DFT (PBEsol) predicts that the (10-10) facet of hcp hafnium [P63/mmc, #194] (16.4 Å thick) has an electron work function of 3.99 eV. In experiments on Hf (hcp, P63/mmc), the work function is 3.9 eV (photoemission).

DFT (PBEsol) gives a neutral Zn-on-Ni antisite in beta1-NiZn [P4/mmm] (32-atom cell, Zn-rich) a formation enthalpy of 0.10 eV.

DFT (PBE) gives the (010) facet of GeSi3O8 [Cmmm, #65] (9.1 Å thick) an average distance from each atom to its closest neighbor of 1.767 Å, a geometric slab thickness excluding atomic radii of 8.434 Å and a shortest interatomic distance of 1.692 Å.

DFT (PBE) gives Zr substituting for Hf in HfTi2N3 [P-3m1] (25% Zr) (remark: doubtful: the k-mesh, or the interpolation on it, may be too coarse) a DOS within ~0.4 eV of E_F of 0.381 states/eV per atom.

DFT (PBEsol) predicts that v_N^0 (next to 6 In) in ScIn3N4 [Pm-3m, #221] (32 atoms per supercell) has an average outward relaxation of the first-neighbor shell around the defect of 0.011 Å and a largest displacement magnitude among host-lattice atoms of 0.011 Å.

DFT (PBE) gives the (110) facet of WCu [P4/mmm, #123] (14.9 Å thick) a surface energy γ of 2.47 J m⁻².

DFT (PBE) gives the (010) facet of VGeSn [Fdd2, #43] (6.7 Å thick) (remark: doubtful) a DOS within ~0.2 eV of E_F of 0.901 states/eV per atom, a spin polarization around the Fermi energy of 15.73 % and a maximum site-projected spin moment of 1.645 μB.

MEAM (force field) predicts that the (001) surface of Cu [Fm-3m] (7.1 Å film) has a surface energy γ of 1.36 J m⁻². Measurements on Cu (fcc, Fm-3m) find a mean surface energy of 1.7 J/m².

revPBE predicts that v_Sb^0 (site 2 of 3) in BiSb3Te6 [Cm, #8] (30 atoms per supercell) has a DOS within ~0.4 eV of E_F of 0.235 states/eV per atom.

SevenNet-0 (machine-learned potential) predicts that Pt_Ir in LiIr [P-6m2, #187] (1 of 18 replaced) has a substitution energy E_sub of -0.72 eV.

DFT (LDA) predicts that C11b niobium disilicide has a cell parameter a of 3.244 Å and a unit-cell parameter c of 8.163 Å.

DFT (PBEsol) gives AgCoO2 (silver cobalt oxide) [R-3m, #166] a cell parameter a of 2.843 Å and a unit-cell parameter c of 18.34 Å. As measured, it has a = 2.873, c = 18.336 Å (3-layer polytype, powder).